Calculated properties

h-boron nitride by rev-vdW-DF2 (remark: doubtful) -> directionally averaged hole effective mass (harmonic mean) 0.934 m0
tetragonal hafnium germanate (HfGeO4) (P-4m2) by GGA-PBE -> ρ_calc 8.052 g/cm³, average nearest-neighbor distance 1.947 Å, unit-cell edge length a 3.444 Å, unit-cell parameter c 5.478 Å, average of the 4 shortest interatomic distances from the Ge site 1.920 Å
tetragonal ZnCdSn2O4 (P4/mmm) by DFT-LDA (remark: without LO-TO splitting) -> highest Γ-point phonon frequency 290 1/cm
B2 CdAu (Pm-3m) by MS2 -> mean density of states in a window of roughly ±0.4 eV centred on EF 0.246 states/eV per atom
Ba3SrTa2O9 (P-3m1), -3% biaxial strain in the (0001) plane by HSE06@PBE -> calculated minimum direct band gap 5.226 eV
Mg2TiSiO6 (R3), -0.8% biaxial strain in the (10-10) plane by r²SCAN -> calculated electronic band gap 3.93 eV
trigonal HgCuO2 (P3m1) by MACE-MPA-0 (machine-learned potential) -> lowest optical-branch frequency at the BZ center (negative for an imaginary mode) 12.31 1/cm
orthorhombic GaAlB2N4 (Amm2) by GGA-PBEsol -> atomic volume 8.2 Å3/atom
cubic BiRuO3 (Pm-3m) by r²SCAN -> formation energy per atom -0.80 eV per atom
spinel MgGa2O4 (Fd-3m), -3% biaxial strain in the (001) plane by mBJ -> electron effective mass m* 0.39 m0
TaNb2ReS8 (P2/m) by DFT-LDA -> mean density of states in a window of roughly ±0.4 eV centred on EF 0.499 states/eV per atom
monoclinic PtZrS4 (P2/m), +6.75% shear strain between [010] and [001] by HSE06@PBE (remark: doubtful: the step to a band edge, which was taken from another method's bands, may not hold here) -> calculated electronic band gap 1.01 eV
orthorhombic WCoP (Pnma), +3% uniaxial strain along [010], other dimensions held by PET-OMat-S (machine-learned potential) -> elastic strain energy 11.23 meV per atom, uniaxial stress (tension positive) 9.612 GPa
WC-type niobium(III) nitride by GGA-PBE -> atomic volume 10.9 Å3/atom; vs measured: volume = 10.44 Å³/atom (diffraction)
tetragonal V4SnGe5 (I-4) by PET-OMAD-S (machine-learned potential) -> atomic volume 17.6 Å3/atom
orthorhombic Fe4KCsAs4 (Cmmm), -0.75% uniaxial strain along [100] by GGA-PBEsol -> total magnetic moment per atom 0.30 μB/atom